DFT results

BiS$_2$Tl (R$\bar{3}$m, no. 166), under 2 GPa pressure by HSE06@PBE → computed smallest direct gap 0.698 eV; vs experiment: BiS2Tl (R-3m) at ambient pressure: band gap = 0.4 eV
orthorhombic CdO$_3$Ti (Pnma, no. 62) by PBE0 → computed smallest direct gap 4.398 eV; vs experiment: band gap = 2.8 eV (powder, diffuse reflectance)
Cd$_2$GeO$_6$Si (R3, no. 146) by HSE06 → computed smallest direct gap 3.904 eV
Ge$_2$HfO$_8$Ti (C2/m, no. 12) by PBEsol → computed smallest direct gap 1.415 eV
O$_5$SiW (I4mm, no. 107), under 3 GPa pressure by HSE06@PBE → computed smallest direct gap 3.522 eV
CoIrSi$_2$ (P2$_1$, no. 4), (001) biaxial strain, ε = +3.6% by HSE06 (remark: doubtful: the step to a band edge, which was taken from another method's bands, may not hold here) → computed smallest direct gap 0.346 eV
SSeW (P$\bar{6}$m2, no. 187) by SCAN → computed smallest direct gap 0.950 eV; vs experiment: SSeW (alloy, P63/mmc): optical gap = 1.77 eV (1 layer, micro-photoluminescence peak)
BrPSn (P3m1, no. 156) by GW (G0W0@LDA) → computed smallest direct gap 1.775 eV
Ge$_6$Si$_5$Sn (Pm, no. 6), strained +5.4% in shear between [010] and [100] by HSE06 → computed smallest direct gap 0.793 eV
SnGeSi6 (R3m) by HSE06 → computed smallest direct gap 0.839 eV
AlAs, (001) biaxial strain, ε = -3% by GW (G0W0@LDA) → computed smallest direct gap 2.460 eV; vs experiment: unstrained AlAs (F-43m): smallest direct gap = 3.02 eV (300 K)
Cl$_6$Cs$_2$Pd (Fm$\bar{3}$m, no. 225) by GW (G0W0@PBE) → computed smallest direct gap 3.770 eV
BKN$_2$Na$_2$ (I4/mmm, no. 139) by PBE+D3 → computed smallest direct gap 2.374 eV
Br$_6$Cs$_2$Se (Fm$\bar{3}$m, no. 225), (001) biaxial strain, ε = -1% by HSE06@PBE → computed smallest direct gap 2.845 eV
GeO$_6$Si$_2$ (C222, no. 21), ε_[010] = +1%, uniaxial by HSE06@PBE → computed smallest direct gap 6.433 eV
SrCaZr2O6 (I-42m) by MS2 → computed smallest direct gap 4.109 eV
ordered AlP$_{0.5}$Sb$_{0.5}$ (R3m, no. 160), under 4 GPa pressure by GW (G0W0@PBEsol) → computed smallest direct gap 1.283 eV
spinel Ge$_3$N$_4$ by HSE06@PBE → computed smallest direct gap 3.129 eV
Br$_4$GaLi (Cmmm, no. 65) by GW (G0W0@PBE) → computed smallest direct gap 2.758 eV
Cd$_3$MgS$_6$Zn$_2$ (P3m1, no. 156), (0001) plane strained biaxially by +2%, remaining dimensions unchanged by HSE06@PBE → computed smallest direct gap 2.304 eV
B$_7$GaN$_4$P$_4$ (Pmm2, no. 25) by GFN1-xTB (tight binding) → computed smallest direct gap 0.529 eV
AgBr$_4$Cu$_3$ (P$\bar{4}$3m, no. 215), (001) biaxial strain, ε = -1% by GLLB-SC → computed smallest direct gap 2.055 eV
Ga2InN3 (P-3m1), +2% uniaxial strain along [11-20] by PBE → computed smallest direct gap 0.991 eV
CdO$_6$Sn$_2$Zn (R3, no. 146), ε_[0001] = +2.4%, uniaxial by HSE06@PBE → computed smallest direct gap 2.686 eV